formula, space group, method, atomic volume [A^3/atom], measured
Li₂CuSn, "F4̄3m, No. 216", rVV10, 16.0, volume = 15.49 Å³/atom (diffraction)